DFT results

Crystal, Symmetry, Case, Theory, Remark, Result, observed
chalcopyrite GaAgSe2, -, -, HSE06@PBE, -, calculated VBM–CBM gap 1.27 eV, band gap = 1.83 eV
Pb4HgPd, I422, +1% uniaxial strain parallel to [001], r2SCAN, -, lattice parameter along the a axis 7.406 Å; unit-cell edge length c 5.783 Å; D_calc 11.89 g/cc; average nearest-neighbour interatomic distance 3.055 Å; shortest Pd–neighbor distance in the first coordination shell 2.891 Å; distance from Pd to its farthest first-shell neighbor 3.137 Å, -
NbTa2P3, Pmc2_1, -, PBEsol, -, N(E) within ~0.4 eV of E_F 0.468 states/eV per atom, -
HfZr2VO8, Amm2, -, r2SCAN, -, formation energy from the elements -3.42 eV/atom, -
AlScN2, P3m1, -, GW (G₀W₀@PBE), -, calculated VBM–CBM gap 4.25 eV, -
VHf2N3, P-3m1, -1.2% biaxial strain parallel to (11-20), LAK, -, N(E) within ~0.4 eV of E_F 0.404 states/eV per atom, -
Na3Li2F5, R-3m, -, PBEsol, -, CBM effective mass 0.66 m_0, -
AgInO, Pma2, -, optB88-vdW, -, V/N 19.8 A^3/atom, -
NbTiC2, P6_3mc, -, LDA, -, N(E) within ~0.2 eV of E_F 0.477 states/eV per atom, -
Al3Ti3C5, P6_3/mmc, +2% biaxial strain parallel to (0001), PBE, -, N(E) within ~0.4 eV of E_F 0.147 states/eV per atom, -
LiAgIn2Te4, I-4, -, PBEsol, -, formation energy from the elements -0.40 eV/atom, -
Bi2Te3, -, "sheet, in-plane strain: -1%, biaxial", PBE, "doubtful: the k-points may have missed a band edge, or a crossing of bands", ionization potential (IP) 5.41 eV, -
3C-SiC, F-43m, +1% biaxial strain in the (111) plane, RPBE, -, calculated lowest direct bandgap 4.527 eV, "unstrained SiC (cubic, F-43m): smallest direct gap = 6.0 eV (300 K)"
AgAsO3, C2/c, -, PBE, -, As-site bond length averaged over the 4 nearest neighbours 1.736 Å, -
Al2ScLaO6, P4/mmm, -, LAK, -, calculated VBM–CBM gap 2.41 eV, -
TiAl2PbO6, R32, at a pressure of 6 GPa, PBE, doubtful, CBM effective mass 2.35 m_0, -
Ni12PrNdAs7, P-6, -, PBE, -, formation energy from the elements -0.53 eV/atom, -
hcp Ni, -, -, PBE, -, V/N 10.9 A^3/atom, "Ni (Fm-3m): volume = 10.94 Å³/atom (293 K, diffraction)"
NiTi2, Fm-3m, -, AM05, -, formation energy from the elements 0.14 eV/atom, NiTi2 (Fd-3m): formation enthalpy = -20 kcal/mol (298 K)
α-quartz SiO2, -, -1.5% uniaxial strain parallel to [1-100], PBEsol, -, "lowest zone-center optical phonon frequency (negative if imaginary) 120.6 cm⁻¹; relative permittivity ε_r (electronic contribution, averaged over directions) 2.498; mean long-wavelength refractive index 1.581", "unstrained SiO2 (quartz, P3121): refractive index = 1.553 (at 589.3 nm, 293 K); unstrained SiO2 (α-quartz, P3121): electronic permittivity = 2.4"
SrAsFeMnO6, R3, -, PBE+U, not the ground state, max. atomic spin moment m_s 4.269 μ_B, -
SnO, -, "sheet, in-plane strain: +0.5%, biaxial", LDA, -, ionization potential (IP) 5.66 eV, -
In2NP, P3m1, -, r2SCAN, -, V/N 20.4 A^3/atom, -
Ni2Co3Si10, Immm, -, LAK, -, calculated VBM–CBM gap 0.00 eV, -
CrMo2W3N6, C2/m, +1.2% biaxial strain parallel to (001), MACE-MPA-0 (machine-learned potential), -, total energy per atom referenced to zero strain 5.623 meV atom⁻¹; direction-averaged in-plane stress σ_ip (positive for tension) 7.551 GPa, -
Ti2Hf2CN3, Pmm2, -1.5% biaxial strain parallel to (010), PBE, -, N(E) within ~0.2 eV of E_F 0.366 states/eV per atom; total energy per atom referenced to zero strain 9.576 meV atom⁻¹; direction-averaged in-plane stress σ_ip (positive for tension) -9.629 GPa, -
SnMg2SiO6, R3, -1.5% biaxial strain parallel to (0001), PBE, -, static relative permittivity 10.5, -
anatase TiO2, I41/amd, -2% uniaxial strain along [001], LDA, -, mean strain normal to the load axis 0.561 %, -
SnRuS4, Cmmm, -, PBEsol, -, V/N 19.9 A^3/atom, -
Ge4S7Se, R3m, -, MACE-MPA-0 (machine-learned potential), -, K_0 60 GPa, -
BiGaCu2Se4, I-4, -, PBE, -, calculated VBM–CBM gap 0.73 eV, -
CePdAs, P63/mmc, -, PBEsol, -, D_calc 8.673 g/cc; average nearest-neighbour interatomic distance 2.702 Å; lattice parameter along the a axis 4.300 Å; unit-cell edge length c 7.688 Å; Pd-site bond length averaged over the 3 nearest neighbours 2.482 Å, "a = 4.376, c = 7.812 Å"